Simulation summary

MoCr2TaN4 (space group #25) was studied in DFT (PBE), where its DOS within ~0.2 eV of EF equals 0.489 states/eV per atom.
ordered Ta0.2Nb0.8C (space group #166) was studied in DFT (r2SCAN), where its DOS within ~0.2 eV of EF equals 0.371 states/eV per atom.
BiFeO3 (space group R3c) (-0.5% biaxial strain in the (0001) plane) was studied in DFT (r2SCAN) (remark: not the ground state), where its DOS within ~0.2 eV of EF equals 0.316 states/eV per atom, its spin polarization P close to the Fermi level equals -32.40 % and its max. atomic spin moment ms equals 3.686 Bohr magnetons. Experimentally, unstrained BiFeO3 (rhombohedrally distorted perovskite, R3c) has an ordered moment of 4.11 μB (single crystal, for Fe).
ordered Si1.5Ge0.5C (space group #119) (under uniaxial strain of +1.6% in the [110] direction, other dimensions fixed) was studied in vdW-DF, where its DOS within ~0.2 eV of EF equals 0.198 states/eV per atom.
WTaSeTe3 (space group P3m1) was studied in DFT (LDA), where its DOS within ~0.2 eV of EF equals 0.626 states/eV per atom.
Within WC, Cu2Ru (space group #225) (remark: doubtful) is found to have a DOS within ~0.2 eV of EF of 0.709 states/eV per atom and a spin polarization P close to the Fermi level of -37.18 %.
Within AM05, AgHf2 (space group #139) is found to have a DOS within ~0.2 eV of EF of 0.410 states/eV per atom and a mean carrier speed at the Fermi energy of 4.692 10⁵ m/s.
Hg2PF (space group #160) (under 4.5 GPa) was studied in DFT (PBEsol), where its DOS within ~0.2 eV of EF equals 0.161 states/eV per atom.
1T-PtSe2 (biaxial ε∥ = +1.6%, (0001) plane) was studied in optB88-vdW (remark: doubtful: it relaxed to a cell whose proportions differ from the given one's by over 8%), where its DOS within ~0.2 eV of EF equals 0.203 states/eV per atom, its strain energy equals 5.663 meV/atom and its direction-averaged in-plane stress σip (positive for tension) equals 2.417 GPa.
Within DFT (PBEsol), NiPtCoMn (space group #25) is found to have a DOS within ~0.2 eV of EF of 1.133 states/eV per atom, a mean carrier speed at the Fermi energy of 2.296 10⁵ m/s, a spin polarization P close to the Fermi level of -14.83 % and a max. atomic spin moment ms of 3.199 Bohr magnetons.
ReWS3Te (space group #156) was studied in DFT (PBE), where its DOS within ~0.2 eV of EF equals 0.419 states/eV per atom, its spin polarization P close to the Fermi level equals 6.97 % and its max. atomic spin moment ms equals 0.298 Bohr magnetons.
Within DFT (PBE), MgVAs (space group #42) is found to have a DOS within ~0.2 eV of EF of 0.957 states/eV per atom, a spin polarization P close to the Fermi level of 17.89 % and a max. atomic spin moment ms of 0.931 Bohr magnetons.